Q: What does PBE give for a neutral vacancy on the S sublattice (site 1 of 5) in Cu6SeS5 (P3m1) (supercell of 36 atoms)?
A: The DOS within ~0.4 eV of E_F is 0.406 states/eV per atom.

Task: estimate the TPSS result for O-site N (6-fold site) in BaZrO3 (barium zirconium oxide) (I4/mcm) (N doping level: 16.7%).
Answer: total magnetization of the cell 1 Bohr magnetons and maximum local spin moment 0.552 Bohr magnetons

Q: What does PBEsol give for RbCd4As3 (rubidium cadmium arsenide) (R-3m)?
A: The theoretical bandgap energy is 0.00 eV.

Q: What does PBE give for a neutral vacancy on the Co sublattice in intermetallic CoAl3 (P4/mmm) (supercell of 32 atoms)?
A: The average outward breathing displacement of the defect's nearest neighbours is -0.033 Å and the max. displacement of host atoms is 0.130 Å.

Task: estimate the LDA result for the (10-10) face of MgSn2Br6 (magnesium tin bromide) (P-31m) (slab thickness = 12.2 Å).
Answer: VBM depth below vacuum 6.09 eV

Task: estimate the PBE result for Sc2InAlN4 (scandium indium aluminum nitride) (Cm).
Answer: static dielectric constant ε_0 47.6

Task: estimate the B3LYP result for an orthorhombic LaScO3(1 0 0) slab (Pnma) (slab thickness = 8.6 Å).
Answer: theoretical bandgap energy 5.16 eV
In the lab, bulk LaScO3 (Pnma) shows a band gap of 6.0 eV (onset of optical conductivity).

Task: estimate the PBE result for HfB2 (hafnium boride) (Cmmm).
Answer: cell volume per atom 9.9 Å³ per atom
Experimentally, HfB2 (P6/mmm) has a volume of 9.90 Å³/atom (diffraction).

Task: estimate the LDA result for a neutral vacancy on the Sn sublattice in SnGeSe2 (Pmc2_1) (32-atom cell, μ_i = μ_i(pure element)) (remark: doubtful: it includes the strain energy of another functional's geometry).
Answer: defect formation energy 2.04 eV

Q: What does PBEsol give for the (010) surface of Cd3In (Immm) (11.1 Å film)?
A: The DOS within ~0.2 eV of E_F is 0.319 states/eV per atom.

Q: What does PET-OMat-S (machine-learned potential) give for an intermetallic Ir2Al9(0 0 1) slab (P2_1/c) (slab thickness = 8.7 Å)?
A: The E_surf is 1.54 J m-2.

Task: estimate the PBE result for In2GaTe3 (Immm).
Answer: DOS within ~0.4 eV of E_F 0.410 states/eV per atom

Q: What does HSE06@PBE give for a free-standing 2D crystal of SnHfO3 (tin hafnium oxide) (R-3) (1-layer)?
A: The conduction band minimum below the vacuum level is 1.54 eV.

Q: What does PET-OMat-S (machine-learned potential) give for Fe3NiSbAs7 (Pm)?
A: The polycrystalline shear wave velocity is 3.160 km/s and the θ_D from the mean sound velocity is 412.8 K.

Task: estimate the HSE06@PBE result for a neutral Pb-on-Ba antisite in Ba2ZrPbO6 (Fm-3m) (40-atom cell).
Answer: theoretical widest gap in the density of states around E_F 4.045 eV and theoretical E_LUMO − E_HOMO 4.045 eV

Task: estimate the BLYP result for a MgZn4SSe4(11-20) slab (R3m) (slab thickness = 8.1 Å) (remark: doubtful: it includes the strain energy of another functional's geometry).
Answer: E_surf 0.31 J m-2

Task: estimate the PBE0 result for TlGaTeSe (Ima2) (remark: doubtful: it includes the strain energy of another functional's geometry).
Answer: alloy formation enthalpy from the I4/mcm parent compounds TlGaTe2 and TlGaSe2 11.05 meV per atom

Task: estimate the r2SCAN+rVV10 result for Cd-site Ag in rock-salt CdS (1 of 16 replaced) (remark: doubtful).
Answer: total magnetization of the cell 0.407 Bohr magnetons and maximum local spin moment 0.073 Bohr magnetons

Q: What does PBE give for a neutral vacancy on the Se sublattice (site 1 of 2) in Hf2SSe2Te (P3m1) (supercell of 24 atoms) (remark: doubtful)?
A: The DOS within ~0.4 eV of E_F is 0.377 states/eV per atom.

Q: What does PET-OMat-S (machine-learned potential) give for the (111) surface of Cs2ZrI6 (Fm-3m) (20.0 Å film)?
A: The E_surf is 0.02 J m-2.

Task: estimate the PBEsol result for P-site C in wurtzite GaP (1 of 18 replaced).
Answer: a-axis length 3.791 Å, lattice constant c 6.277 Å, avg. dopant–NN distance (4 neighbors) 2.017 Å and volume change per atom -2.712 %

Task: estimate the PBEsol result for Y-site Hf in cubic double perovskite Ba2YRuO6 (1 of 4 replaced) (remark: doubtful).
Answer: substitution energy E_sub -0.75 eV

Task: estimate the PBEsol result for Ga3PAsSb (Cm).
Answer: lowest ω_opt(Γ) (< 0 if imaginary) 60.20 1/cm

Q: What does PBEsol give for the (11-20) surface of MgBC (P-6m2) (5.7 Å film)?
A: The mean nearest-neighbor separation is 1.842 Å, the height difference between the highest and lowest nuclei in the film is 5.388 Å and the min. internuclear distance is 1.526 Å.

Q: What does rev-vdW-DF2 give for PbHgTe2 (lead mercury telluride) (P3m1)?
A: The cell volume per atom is 38.6 Å³ per atom.

Task: estimate the r2SCAN+rVV10 result for a D023 HfAl3(1 0 0) slab (slab thickness = 10.0 Å) (remark: doubtful: it includes the strain energy of another functional's geometry).
Answer: E_surf 2.02 J m-2

Q: What does PBE give for the (0 1 0) face of TiCrO4 (titanium chromium oxide) (Cmmm) (slab thickness = 6.5 Å)?
A: The E_surf is 0.35 J m-2.

Task: estimate the optB88-vdW result for neutral F in an interstitial position in TaSnSe4 (tantalum tin selenide) (P-3m1) (supercell of 24 atoms).
Answer: DOS within ~0.4 eV of E_F 0.296 states/eV per atom

Task: estimate the r2SCAN+D4 result for the (11-20) face of InF3 (indium fluoride) (R-3c) (slab thickness = 5.4 Å) (remark: doubtful: it includes the strain energy of another functional's geometry).
Answer: E_surf 0.90 J m-2

Q: What does TPSS give for Al2AsSb (R3m)?
A: The lowest ω_opt(Γ) (< 0 if imaginary) is 58.67 1/cm.

Q: What does PBE+D3(BJ) give for a sheet of MnZnPCl (R3m) (1 layer) (remark: not the ground state; doubtful)?
A: The work function Φ is 4.57 eV.

Q: What does r2SCAN give for Al-site Ga (next to 8 Al and 4 Cu) in intermetallic CuAl3 (C2/m) (Ga doping level: 3.33%)?
A: The DOS within ~0.4 eV of E_F is 0.331 states/eV per atom.